Q: What does PET-OMat-S (machine-learned potential) give for MgCdNF in P3m1 (+3% biaxial strain in the (0001) plane)?
A: The volume is 16.4 Å^3/atom.

Q: What does r²SCAN give for MnTiO3 in R3c (at 8 GPa)?
A: The volume is 10.3 Å^3/atom.
Experiment gives MnTiO3 (R-3) at ambient pressure a volume of 10.89 Å³/atom (diffraction).

Task: estimate the GGA-PBEsol result for CSi2 in Imma (at a pressure of 3 GPa).
Answer: volume 11.9 Å^3/atom

Q: What does MACE-MPA-0 (machine-learned potential) give for Hf2ZrNbO8 in P-4m2 (uniaxially strained by -0.75% along [110])?
A: The volume is 11.2 Å^3/atom.

Task: estimate the LDA result for WSeTe in P-6m2 (+1.5% equibiaxial strain in (0001)).
Answer: volume 22.3 Å^3/atom

Task: estimate the MACE-MPA-0 (machine-learned potential) result for In2GaAl3As6 in Cm.
Answer: volume 25.3 Å^3/atom

Q: What does PET-OMat-S (machine-learned potential) give for W6PtPd in P4/mmm?
A: The volume is 15.9 Å^3/atom.

Q: What does r²SCAN give for AuCuSn2 in R3 (+1% biaxial strain in the (0001) plane)?
A: The volume is 21.2 Å^3/atom.

Task: estimate the GGA-PBEsol result for CdInAlO4 in R3m (-1.5% uniaxial strain along [0001]).
Answer: volume 12.2 Å^3/atom

Task: estimate the GGA-PBE result for ordered In0.5Al0.5P0.25Sb0.75 in Pmm2.
Answer: volume 30.2 Å^3/atom

Q: What does r²SCAN give for TaN in P-62m (-1.5% equibiaxial strain in (10-10))?
A: The volume is 11.2 Å^3/atom.
Measurements on unstrained TaN (P-62m) find a volume of 11.34 Å³/atom (diffraction).

Q: What does PET-MAD-S 1.6 (machine-learned potential) give for TiNiAl2 in Pmc21 (+2% equibiaxial strain in (100))?
A: The volume is 14.5 Å^3/atom.

Task: estimate the r²SCAN result for TaW in Cmme (-1% biaxial strain in the (100) plane).
Answer: volume 16.7 Å^3/atom

Q: What does SevenNet-0 (machine-learned potential) give for HfCoNiSi2 in I-4m2?
A: The volume is 13.5 Å^3/atom.

Q: What does PBE+U give for CdNi3O4 in P1?
A: The volume is 11.5 Å^3/atom.

Q: What does GGA-PBE give for GeSi4 in C2/m (+1% uniaxial strain along [010])?
A: The volume is 21.1 Å^3/atom.

Q: What does revPBE give for ordered CdSe0.5S0.5 in Pmn21 (+0.5% equibiaxial strain in (001))?
A: The volume is 28.4 Å^3/atom.

Task: estimate the GGA-PBE result for RuCoNiSi6 in P3m1.
Answer: volume 13.8 Å^3/atom

Q: What does GGA-PBEsol give for V in Im-3m (+0.5% biaxial strain in the (110) plane)?
A: The volume is 13.0 Å^3/atom.
When unstrained V (Im-3m) is measured, the volume is 13.78 Å³/atom (diffraction).

Task: estimate the LDA result for SnCdO2 in P4mm.
Answer: volume 15.9 Å^3/atom

Task: estimate the PBE+D3(BJ) result for TaReS2Te2 in P3m1.
Answer: volume 20.8 Å^3/atom

Q: What does rev-vdW-DF2 give for ordered W0.5Mo0.5Te2 in P-6m2 (at a pressure of 4.5 GPa)?
A: The volume is 23.3 Å^3/atom.

Task: estimate the GFN1-xTB (tight binding) result for MoSSe in P63mc (remark: doubtful: it relaxed to a cell whose proportions differ from the given one's by over 8%).
Answer: volume 18.9 Å^3/atom

Task: estimate the PET-OMAD-S (machine-learned potential) result for La2Y2Si3 in P-6m2.
Answer: volume 30.5 Å^3/atom